DFT results

Crystal, Symmetry, System, Functional, Remark, Calculated band gap [eV], expt.
In4GaAs5, I-4m2, "(100) surface, 6.4 Å film", DFT-LDA, -, 0.37, "In0.8Ga0.2As (alloy, zinc blende, F-43m): band gap = 0.51 eV (film, 300 K, photoluminescence)"
MgCuP, "P6₃mc, #186", "(112̄0)-oriented surface, d_slab = 9.9 Å", HSE12s, "doubtful: the cells may differ in a second way, such as a distortion that only some of them made, so their differences needn't come from the stated change", 1.29, -
ordered InGaSe₂.₅Te₀.₅, "Cm, #8", "atomically thin sheet, 2L", HSE06+D3(BJ), -, 0.30, -
MgRhCoSi, F-43m, "(110) surface, 6.2 Å film", r²SCAN, -, 0.00, -
Sc₃Rh₂, "P3̄m1, #164", -, DFT-LDA, -, 0.00, -
BaSrCdAs₂, "Cmc2₁, #36", "(100)-oriented surface, d_slab = 4.5 Å", GGA-PBEsol, -, 0.87, -
AgHgSI, "Pmma, #51", -, LDA (VWN), -, 1.02, -
Sc₆Zn₂Cd₃Si, "Amm2, #38", -, HISS, -, 0.00, -
Zr₂NbSi₂, "P4/mbm, #127", -, HSE, -, 0.00, -
BaCuBSe3, C2/m, "(001) surface, 7.1 Å film", HISS+SOC, -, 2.33, -
Sr2ZnNBi, P21/m, "(010) surface, 6.3 Å film", HSE, -, 1.15, -
LiC₂HO₂, "P1̄, #2", "(010)-oriented surface, d_slab = 9.4 Å", HSE12, -, 5.12, -
Mg₃PtAl₃Ge₂, "P6̄2m, #189", "(101̄0)-oriented surface, d_slab = 17.5 Å", v2-sregTM, -, 0.00, -
Rb2CdF4, I4/mmm, "(001) surface, 13.8 Å film", sX-LDA, -, 6.08, -
Pb2CdSeTe2, C2/m, "(110) surface, 12.5 Å film", DFT-LDA, -, 0.94, -
AgZnInTe₃, "Cm, #8", "(010)-oriented surface, d_slab = 8.9 Å", HSE, -, 2.03, -
Zr₅In, "Cmmm, #65", "(010)-oriented surface, d_slab = 13.6 Å", HISS, -, 0.00, -
Hf5ZrS3, R3, -, r²SCAN, -, 0.00, -
Ta₅Cr, "Cmmm, #65", "(100)-oriented surface, d_slab = 9.2 Å", WC, -, 0.00, -
Al2Se3, Imm2, "(110) surface, 14.5 Å film", GLLB-SC, -, 4.24, "bulk Al2Se3 (defect wurtzite, P63mc): band gap = 3.1 eV (300 K)"
ScAlAs₂S₈, "P4̄, #81", -, M05, -, 3.39, -
orthorhombic perovskite NaFeF₃, -, "(100)-oriented surface, d_slab = 11.3 Å", GGA-PBEsol, -, 0.00, -
Ba₆IrPt, "R3̄, #148", "(112̄0)-oriented surface, d_slab = 7.6 Å", r2SCAN+SOC, -, 0.00, -
Mg₂In₇, "P3̄1m, #162", "(101̄0)-oriented surface, d_slab = 10.3 Å", HSEsol, -, 0.00, -
CaCu₉Cd₂, "P4/mbm, #127", "(100)-oriented surface, d_slab = 12.4 Å", BEEF-vdW, -, 0.00, -
RuRhCo, "I4mm, #107", -, HISS, -, 0.00, -
Be2Nd2SiO7, P-421m, "(100) surface, 3.7 Å film", HSE, -, 4.94, -
Ta2Al, -, "(101) film, about 10 Å thick", HSE, -, 0.00, -
CaRuGa₂, "R3̄m, #166", "(112̄0)-oriented surface, d_slab = 4.2 Å", HSE, -, 0.00, -
Ti₂PdNi₂, "P4/mbm, #127", "(100)-oriented surface, d_slab = 10.1 Å", GGA-PBEsol, -, 0.00, -
Cs4Cl3Br, I4/mmm, "(100) surface, 10.5 Å film", r²SCAN, -, 5.04, -
Pb2CdSTe2, P-3m1, -, r²SCAN, -, 0.57, -